## cubic CsPbCl3 (Pm-3m)
DFT (PBEsol) results
calculated VBM–CBM gap: 1.83 eV

## rhombohedral Sn4SeSO6 (R3m)
r2SCAN+D3(BJ) results
calculated VBM–CBM gap: 2.21 eV

## HfTiO4 (Pmma)
DFT (PBE) results
calculated VBM–CBM gap: 2.05 eV
expt.: HfTiO4 (orthorhombic, Pbcn): optical gap = 3.42 eV (film, annealed, indirect allowed transition, XPS Hf:Ti 0.38:0.62, optical absorption)

## rhombohedral aluminum indium nitride (AlInN2) (R-3m), (11-20)-oriented surface, 4.6-Å-thick slab
DFT (LDA) results
calculated VBM–CBM gap: 0.00 eV
expt.: Al0.5In0.5N (alloy, wurtzite, P63mc): optical gap = 2.56 eV (film, sputtered on sapphire, degenerate n-type 10^20-10^21 cm-3, Burstein-Moss shifted)

## trigonal Zn2SeTe(11-20) surface (P3m1), 6.3-Å-thick slab
DFT (PBE) results
calculated VBM–CBM gap: 2.05 eV
expt.: bulk ZnSe0.5Te0.5 (alloy, F-43m): band gap = 2.3 eV

## HfSnO4 (Cmmm), (100) surface, 10.1 Å film
DFT (PBE) results
calculated VBM–CBM gap: 1.16 eV

## monoclinic molybdenum carbide (Mo6C5) (C2/m), (110)-oriented surface, 8.8-Å-thick slab
DFT (r2SCAN) results
calculated VBM–CBM gap: 0.00 eV

## tetragonal lead monoxide, sheet, 1-layer
DFT (LDA) results
calculated VBM–CBM gap: 2.58 eV
expt.: bulk PbO (α, P4/nmm): band gap = 1.96 eV (direct)

## trigonal PtSeTe(11-20) surface (P-3m1), 7.8-Å-thick slab
optB86b-vdW results
calculated VBM–CBM gap: 0.00 eV

## tetragonal hafnium zirconium tin oxide (HfZrSn2O8) (I-4)
HSE06@PBE results
calculated VBM–CBM gap: 4.61 eV

## YLu3O6 (R3)
HSEsol results
calculated VBM–CBM gap: 5.52 eV

## ZnWO4 (P2/c)
vdW-DF results
calculated VBM–CBM gap: 2.76 eV

## orthorhombic In2SeS(100) surface (Pmn21), 6.1-Å-thick slab
HSE06@PBE results
calculated VBM–CBM gap: 1.28 eV

## monoclinic K4AgAuSbAs (Cm)
hybrid DFT (HSE06) results
calculated VBM–CBM gap: 1.45 eV

## SnGeSeS3 (Pm)
hybrid DFT (HSE06) results
calculated VBM–CBM gap: 1.16 eV

## beta-tin(IV) nitride (P63/m)
HSE06@PBE results
calculated VBM–CBM gap: 1.36 eV
expt.: Sn3N4 (Fd-3m): band gap = 1.6 eV (powder, soft X-ray absorption and emission spectroscopy)

## beta-quartz-type beryllium difluoride(10-11) surface, 10.0-Å-thick slab
PBE+D3(BJ) results
calculated VBM–CBM gap: 6.34 eV

## Y4InN5 (Immm), (010) surface, 7.3 Å film
optB88-vdW results
calculated VBM–CBM gap: 0.85 eV

## trigonal magnesium zinc oxide (MgZn3O4) (P3m1), (11-20)-oriented surface, 8.1-Å-thick slab
HSE03 results
calculated VBM–CBM gap: 3.07 eV
expt.: MgZn3O4 (alloy, P63mc): band gap = 3.83 eV (film, optical absorption)

## rhombohedral scandium indium aluminum nitride (ScInAl2N4) (R-3m), (11-20)-oriented surface, 4.6-Å-thick slab
rev-vdW-DF2 results
calculated VBM–CBM gap: 0.00 eV

## delta-gallium(II) selenide, sheet, 3 monolayers
HSE06@PBE results
calculated VBM–CBM gap: 1.96 eV
expt.: GaSe (P63mc): band gap = 3.5 eV (film, 1 layer, 77 K, scanning tunnelling spectroscopy)

## IrRh2Co9 (P-62m)
revPBE results
calculated VBM–CBM gap: 0.00 eV

## orthorhombic cadmium zinc selenide (CdZnSe2) (Pmc21)
WC results
calculated VBM–CBM gap: 0.73 eV
expt.: CdZnSe2 (alloy, F-43m): band gap = 2.1 eV (experimental value quoted from Adachi's 2009 compilation)

## HgI2-type zinc dichloride
vdW-DF-cx results
calculated VBM–CBM gap: 3.87 eV